Simulation summary

Q: What does GAM give for Pt3Ge2 [P-3m1, no. 164]?
A: The atomic volume is 17.7 Å³ per atom.
Experimentally, Pt3Ge2 (Pnma) has a volume of 15.83 Å³/atom (diffraction).

Task: estimate the PET-OMat-S (machine-learned potential) result for CdGeN2 [I-4m2, no. 119].
Answer: atomic volume 21.5 Å³ per atom

Task: estimate the r²SCAN result for Ag2SrBaP2 [P-3m1, no. 164] (-3.6% biaxial strain parallel to (0001)).
Answer: atomic volume 23.6 Å³ per atom

Q: What does rVV10 give for SnPtPd2 [P4/mmm, no. 123]?
A: The atomic volume is 17.0 Å³ per atom.

Q: What does r²SCAN give for TaMoSi2C4 [P3m1] (at 4 GPa)?
A: The atomic volume is 11.8 Å³ per atom.

Q: What does r²SCAN give for PbCdP2 [I-42d, no. 122]?
A: The atomic volume is 27.1 Å³ per atom.

Q: What does r²SCAN+rVV10 give for TlAt [Fm-3m, no. 225]?
A: The atomic volume is 44.2 Å³ per atom.

Q: What does rVV10 give for HgMg2I4 [R-3m, no. 166]?
A: The atomic volume is 35.4 Å³ per atom.

Q: What does optB88-vdW give for rock-salt MgS?
A: The atomic volume is 18.0 Å³ per atom.
Experimentally, MgS (Fm-3m) has a volume of 17.61 Å³/atom (diffraction).

Q: What does GGA-PBEsol give for Ga3AlP4 [Amm2, no. 38]?
A: The atomic volume is 21.3 Å³ per atom.

Q: What does r²SCAN+rVV10 give for Mo2CoB2 [Immm] (+1% biaxial strain in the (001) plane)?
A: The atomic volume is 10.2 Å³ per atom.

Task: estimate the r²SCAN result for T′-CuLa2O4 [I4/mmm, no. 139].
Answer: atomic volume 14.4 Å³ per atom
When CuLa2O4 (Cmce) is measured, the volume is 13.63 Å³/atom (diffraction).

Task: estimate the GGA-PBEsol result for BaPdGa [P-6m2].
Answer: atomic volume 26.0 Å³ per atom

Task: estimate the GGA-PBEsol result for Cd2Hg2Se3Te [P-4m2, no. 115].
Answer: atomic volume 29.9 Å³ per atom

Task: estimate the GFN1-xTB (tight binding) result for Al2GaAs3 [P3m1, no. 156].
Answer: atomic volume 22.4 Å³ per atom

Q: What does PET-OMAD-S (machine-learned potential) give for 8H-ZnS [P63mc]?
A: The atomic volume is 19.2 Å³ per atom.
Measurements on it find a volume of 19.71 Å³/atom (8-layer polytype, diffraction).

Task: estimate the LDA result for chalcopyrite MgSiAs2 [I-42d] (-3% biaxial strain in the (110) plane).
Answer: atomic volume 22.1 Å³ per atom

Task: estimate the MACE-MPA-0 (machine-learned potential) result for TiSi2-type Al2Ru.
Answer: atomic volume 13.8 Å³ per atom

Q: What does LDA give for Zn3Be2Se5 [R3m, no. 160]?
A: The atomic volume is 19.7 Å³ per atom.

Task: estimate the LDA result for Al2CoFe [Fm-3m, no. 225] (under 10 GPa).
Answer: atomic volume 10.6 Å³ per atom

Task: estimate the r²SCAN result for MgBaAsBr [P4/nmm, no. 129] (-1% biaxial strain parallel to (110)).
Answer: atomic volume 29.1 Å³ per atom

Task: estimate the PET-MAD-S 1.6 (machine-learned potential) result for MgPb7SSe7 [P3m1].
Answer: atomic volume 34.4 Å³ per atom

Q: What does MS1 give for TiTaNbIr [F-43m]?
A: The atomic volume is 16.0 Å³ per atom.

Q: What does HSE give for K3Cs3TeS2Se3 [R3, no. 146]?
A: The atomic volume is 40.9 Å³ per atom.